DFT results

compound & symmetry & system & theory & remark & atomic volume [A^3/atom] & expt. \\
\hline
Cd2Hg3Te5 & R3m & - & SG4 & - & 34.4 & - \\
ordered Sr2Zn0.5Cd0.5Bi2 & Cm & - & SevenNet-l3i5+D3(BJ) (machine-learned potential) & doubtful: it relaxed to a cell whose proportions differ from the given one's by over 8% & 32.8 & - \\
GaBrI2 & C2/m & - & rVV10 & - & 39.5 & - \\
BaInGeH & P3m1 & - & HISS & - & 23.7 & - \\
ordered Mg0.25Cd0.75S0.5Te0.5 & Pm & - & PET-OMAD-S (machine-learned potential) & - & 28.7 & - \\
TaNbMo6 & P4/mmm & - & PET-MAD-S 1.6 (machine-learned potential) & - & 16.2 & - \\
LaYPS & R3m & - & PET-OMAD-S (machine-learned potential) & - & 23.4 & - \\
Cs2SrPb2Se4 & C2/m & (001) plane strained biaxially by -1% & r²SCAN+rVV10 & - & 35.4 & - \\
Sr2SSe & R-3m & - & LDA & - & 27.5 & - \\
In4As3Sb & R3m & - & MACE-MPA-0 (machine-learned potential) & - & 31.3 & - \\
2H-copper aluminum dioxide & P63/mmc & (11-20) plane strained biaxially by -3.6% & r²SCAN+D3(BJ)-ATM & - & 9.3 & unstrained CuAlO2 (P63/mmc): volume = 9.99 Å³/atom (diffraction) \\
TiVW2 & P4/mmm & - & HSE06 & - & 15.1 & - \\
cadmium(II) selenide (CdSe) & P42/mnm & - & LDA & - & 28.3 & CdSe (P63mc): volume = 28.05 Å³/atom (diffraction) \\
TaNi5Al4 & P4/mmm & - & HSE06 & - & 12.2 & - \\
potassium lanthanum sulfide (KLaS2) & R-3m & -1.5% [1-100] uniaxial strain & PBEsol+D3 & - & 27.8 & unstrained KLaS2 (R-3m): volume = 28.79 Å³/atom (300 K, diffraction) \\
NaBeP & P63/mmc & - & LDA & - & 16.3 & - \\
SrLaAg2Ga2 & P-3m1 & -1.2% uniaxial strain along [11-20] & r2SCAN & - & 25.3 & - \\
ordered Mg0.5Zn0.5O & Cmmm & P = 4.5 GPa & rigid-ion Morse (force field) & - & 11.9 & - \\
Zr2InN MAX phase & - & (11-20) plane strained biaxially by +1% & PET-OMAD-S (machine-learned potential) & - & 17.3 & - \\
ordered W1.5Mo3.5Ta & Immm & - & HISS & - & 15.8 & - \\
KNa2SbO4 & I-42m & - & r²SCAN+D3(BJ) & - & 15.8 & - \\
ScAsS2 & C2/c & - & SevenNet-0 (machine-learned potential) & doubtful: it relaxed to a cell whose proportions differ from the given one's by over 8% & 21.4 & - \\
LiVS3 & Cm & - & r2SCAN & - & 22.5 & - \\
Cs5CuO2Te & P4/mmm & - & r2SCAN & - & 37.8 & - \\
Nb2Ru3Sn2 & R3m & - & HSE06 & - & 17.2 & - \\
EuGe2-type barium silicide & - & +2.4% [0001] uniaxial strain & r2SCAN & - & 26.0 & unstrained BaSi2 (P-3m1): volume = 25.20 Å³/atom (diffraction) \\
RbNaMgO2 & C2/c & (001) plane strained biaxially by +1.5% & HSE06 & - & 16.3 & - \\
NaAlSiSe4 & I-4 & - & AM05 & - & 26.5 & - \\
pyrite palladium diselenide & - & P = 4 GPa & SG4 & - & 18.5 & PdSe2 (Pbca) at ambient pressure: volume = 21.20 Å³/atom (diffraction) \\
Sr2CaGeO & P4/mmm & - & MACE-MPA-0 (machine-learned potential) & - & 24.3 & - \\
Lu2Sc3In2N7 & R3m & - & PBEsol & - & 12.1 & - \\
InAlSe2 & C2/c & - & WC & - & 24.9 & - \\